r2SCAN+D4+SOC gives Bi2InSe4 in R-3m an atomic volume of 27.9 Å^3/atom.
r2SCAN+SOC gives Cd substituting for Cu in chalcopyrite CuInS2 in I-42d (10% Cd) a computed maximum gap around the Fermi energy of 0.233 eV and a computed electronic gap between occupied and empty levels of 0.000 eV. In the lab, undoped CuInS2 (chalcopyrite, I-42d) shows a band gap of 1.55 eV (single crystal, optical absorption).
PBEsol predicts that the point defect N(B) (next to 6 B) in B13C2 in R-3m (7.69% N doping) has a mean density of states in a window of roughly ±0.4 eV centred on EF of 0.073 states/eV per atom.
PBEsol gives a vanadium-for-Sn substitution in SnTi3 in Pm-3m (1 out of 8) a mean density of states in a window of roughly ±0.4 eV centred on EF of 1.332 states/eV per atom.
r²SCAN predicts that Ag2GeLaSn in I4mm has a mean density of states in a window of roughly ±0.4 eV centred on EF of 0.260 states/eV per atom.
HSE06 gives Pt substituting for Rh in RhNi3Al4 in P4/mmm (1 in 4) a mean density of states in a window of roughly ±0.4 eV centred on EF of 0.294 states/eV per atom.
r²SCAN predicts that the point defect Si(Al) in Al2In3P5 in C2/m (1 out of 6) (remark: doubtful: the cells may differ in a second way, such as a distortion that only some of them made, so their differences needn't come from the stated change) has an a of 12.60 Å, a b of 3.739 Å, a unit-cell edge length c of 9.470 Å, an average distance from the dopant site to its 6 nearest neighbors of 2.640 Å and a relative variation of the volume per atom of 3.243 %.
HSE06 predicts that the point defect V(N)[0] in N2NiS2 in C2/m (35-atom simulation cell) has a computed electronic gap between occupied and empty levels of 0.000 eV.
r²SCAN predicts that Ca2Ga7SrZn2 in R-3m has a mean density of states in a window of roughly ±0.4 eV centred on EF of 0.315 states/eV per atom, a shear modulus (VRH average) of 35.29 GPa, an E_Hill of 88.18 GPa, a C11 of 100.7 GPa, a C12 of 31.34 GPa and a C13 of 38.68 GPa.
M05-2X predicts that Cu2HgSiS2Se2 in P1 has a computed band gap of 3.88 eV.
HSEsol+SOC gives a LaPSY(11-20) slab in R3m (film thickness 8.1 Å) a workfunction of 2.82 eV.
r²SCAN predicts that an Au2S4SnSr(100) slab in I222 (film thickness 9.7 Å) has an ionization energy of 5.78 eV.
TM gives the point defect V(Mo)[0] in Al5MoTi2 in P4/mmm (32-atom simulation cell) a mean density of states in a window of roughly ±0.4 eV centred on EF of 0.649 states/eV per atom.
HISS predicts that the point defect S(Se)[0] (site 5 of 5) in AlGa7S3Se5 in P3m1 (48-atom simulation cell) has a computed maximum gap around the Fermi energy of 2.251 eV and a computed electronic gap between occupied and empty levels of 2.251 eV.
r2SCAN+D3(BJ) predicts that the point defect N(i)[0] in CuPt3 in C2/m (36-atom simulation cell) has a mean density of states in a window of roughly ±0.4 eV centred on EF of 0.876 states/eV per atom.
PET-OMAD-S (machine-learned potential) predicts that a Br2ClInSr(010) slab in P21/m (film thickness 9.4 Å) has a surface energy of 0.20 J m⁻².
HISS predicts that a MoSi2-type AlAu2(100) slab in I4/mmm (film thickness 11.7 Å) has a mean density of states in a window of roughly ±0.2 eV centred on EF of 0.195 states/eV per atom.
HSE06 gives the point defect V(Al)[0] (next to 4 Ag and 8 Al) in AgAl2Ti in P4mm (32-atom cell, μi = μi(pure element)) (remark: doubtful: it includes the strain energy of another functional's geometry) a defect formation energy of 0.35 eV.
r²SCAN predicts that AgAu8Pd2 in C2/m has a mean density of states in a window of roughly ±0.4 eV centred on EF of 0.296 states/eV per atom.
PBEsol+DMFT gives the point defect Nb(La) in LaO4Ta in Cmc21 (1 out of 4) a highest long-lived on-site d-electron moment in the paramagnetic (PM) phase of 1.658 μ_B and a largest equal-time local magnetic moment of any d shell of 2.017 μ_B.
r²SCAN predicts that the point defect Mg(Ti) (site 2 of 4) in C3NbTi5 in C2/m (1 out of 20) has a mean density of states in a window of roughly ±0.4 eV centred on EF of 0.588 states/eV per atom.
MACE-MPA-0 (machine-learned potential) predicts that Nb2Ni in I4/mcm (remark: without LO-TO splitting) has a highest Γ-point phonon frequency of 252 cm⁻¹.
PBEsol predicts that CsHO7S2 in P-1 has an E_form of -1.53 eV per atom.
PBEsol predicts that a (100) surface slab of NbNi2Pt6 (around 11 Å in thickness, indices relative to the ordered structure's axes, outermost Pt exchanged for Ir) has a workfunction of 5.20 eV.
PBEsol gives In substituting for Ga in LaRh2GaGe in I4mm (1 in 5) a ΔE_sub of 0.99 eV.
PBEsol gives a BiKTe2(11-20) slab in R-3m (film thickness 9.0 Å) an E_vac − E_CBM of 3.26 eV.
r2SCAN+rVV10 predicts that F6HgRbSc in P312 (remark: doubtful: it includes the strain energy of another functional's geometry) has an E_form of -3.10 eV per atom.
r²SCAN gives the point defect C(Al)[0] in AlCMoTi in P63mc (32-atom simulation cell) an avg. 1NN radial relaxation around the defect (+ outward, − inward) of -0.057 Å and a displacement d_max of the most displaced host atom of 0.145 Å.
SevenNet-l3i5+D3(BJ) (machine-learned potential) gives Au2Ba4O8Sr in I4/mmm a C44 of 28.17 GPa, a highest zone-center phonon frequency of the computed cell of 507.5 cm⁻¹ and a Poisson's ratio (Voigt–Reuss–Hill average) of 0.324.
PET-OMat-S (machine-learned potential) gives the point defect Ga(Sc)[0] in Ga5PtSc3 in P-62m (27-atom cell, μi = μi(pure element)) a defect formation energy of 2.07 eV.
r²SCAN gives Co4Mo4Ti7V in Fd-3m (dopants far apart) a minimum distance between the two vanadium atoms of 5.256 Å.
vdW-DF3-opt1 gives Ag3O4Sb in P-43n an atomic volume of 15.1 Å^3/atom.